| compound | space group | measured | functional | volume [Å³ per atom] |
|---|---|---|---|---|
| monoclinic palladium niobium sulfide (PdNb2S6) | C2/m | - | rVV10 | 20 |
| trigonal tin vanadium molybdenum selenide (Sn2VMo2Se10) | P-3m1 | - | rVV10 | 24 |
| tetragonal calcium molybdenum oxide (CaMoO3) | I4/mcm | CaMoO3 (Pnma): volume = 11.84 Å³/atom (diffraction) | vdW-DF2 | 13 |
| orthorhombic Nb-Sn compound NbSn2 | Fddd | volume = 22.12 Å³/atom (diffraction) | DFT (r2SCAN) | 23 |